- AgIn2AsSe2 (I-4m2): HSE06 with spin-orbit coupling where it matters, averaged at 300 K, over all directions avg. mh* at the HSE06 level 0.58 m₀
- yttrium tantalum oxide YTa3O9 (P21/m): MS2 formation energy from the elements -3.1 eV per atom
- Pb3Cu6ZnFe2S12 (I-4): r²SCAN average volume per atom 21 Å³ per atom
- MAX-phase Ti2GaN: r²SCAN ρ 5.78 g/cm^3, formation energy ΔEcp relative to the most competing phases -41 meV per atom, crystal binding energy relative to isolated atoms 5.57 eV per atom, DOS at the Fermi level 0.41 per eV per atom [lab value: density 5.75 g/cm³ (theoretical density from lattice parameters)]
- NbIBr3 (Immm): r²SCAN+rVV10 theoretical minimum direct energy gap 1.09 eV
- scandium telluride ScTe2 (C2/m): r²SCAN average volume per atom 31 Å³ per atom
- HfTa2N (P4/nmm): r²SCAN formation energy from the elements -0.9 eV per atom
- YRuCu intermetallic (Pnma): r²SCAN root-mean-square band velocity at EF 2.21 10⁵ m/s, a-axis plasma frequency 1.27 eV, unscreened plasma frequency along b 2.00 eV, unscreened plasma frequency along c 1.54 eV
- InSb3Se6 (R3m): HSE06+D3 average volume per atom 25 Å³ per atom
- Mg2SnSiN4 (I-42m), (111) surface: r²SCAN (remark: may be polar) E_surf 2.3 J m-2
- BeB2C2 (Pmmn): Boltzmann equation in r²SCAN ratio of coherence conductivity κc to total lattice thermal conductivity κL at room temperature (BTE with the r2SCAN functional) 0.00 %, lattice thermal conductivity anisotropy ratio κ_max/κ_min at room temperature (BTE, r2SCAN) 3.84, lowest directional κL at room temperature (r2SCAN, phonon BTE) 42.71 W m-1 K-1, r2SCAN average phonon linewidth-to-frequency ratio at room temperature 0.4 %, r²SCAN-calculated mean κph at room temperature 122.17 W m-1 K-1
- yttrium bismuth telluride YBi3Te6 (R3m): AMSET without the carriers' screening of phonons (r²SCAN's bands fitted to HSE06's, with spin-orbit coupling) AMSET-calculated electron mobility μe at 600 K 59 cm2/V·s, maximum n-type power factor at 600 K (AMSET) 11.3 μW/(cm K²), AMSET-predicted Seebeck coefficient α at 600 K for 10¹⁹ cm⁻³ electron doping -138 μV K⁻¹, zT_max (n-type, 600 K, assumed κ_lat) 0.39, AMSET electron mobility along the second-best axis at 600 K 76 cm2/V·s, intrinsic electron–polar-phonon scattering rate at 600 K 98.7 per ps
- yttrium rhenium carbide Y2ReC2 (Pnma): r²SCAN theoretical bandgap 0.0 eV
- cobalt scandium telluride CoScTe (F-43m): HSE06 theoretical minimum direct energy gap 1.74 eV
- titanium tantalum carbide Ti2TaC2 (C2/c), (10-1) surface: r²SCAN electron work function 3.9 eV
- In2Te2Se (Cc): r²SCAN+rVV10 average volume per atom 34 Å³ per atom
- SrGeOSe2 (P212121): r²SCAN+rVV10 ρ 4.61 g/cm^3, formation energy ΔEcp relative to the most competing phases -28 meV per atom, crystal binding energy relative to isolated atoms 4.51 eV per atom [lab value: density 4.6 g/cm³ (orthorhombic, X-ray diffraction)]
- double perovskite Ca2NiWO6: r²SCAN+U min. optical phonon freq. (Γ point) 88 cm⁻¹
- Ti2NbC3 (Immm): r²SCAN magnetic moment 0.0 μB per atom
- In2SiTe6 (C2/c): r²SCAN+rVV10 theoretical minimum direct energy gap 1.06 eV
- scandium indium sulfide ScInS3 (Cmc21): perturbation theory (r²SCAN) electronic contribution to the dielectric constant as entered in AMSET 5.9
- β-MoGe2: r²SCAN average volume per atom 15 Å³ per atom [lab value: MoGe2 (Pnma): volume 15.65 Å³/atom (diffraction)]
- CsCuO2 (Cmcm): evGW0 from r²SCAN minimum vertical QP gap in eigenvalue-only self-consistent GW with fixed W (evGW0) 4.16 eV
- Ca2(O2)F2 (C2/m): r²SCAN modulus of rigidity (G) 45 GPa, Young modulus 116 GPa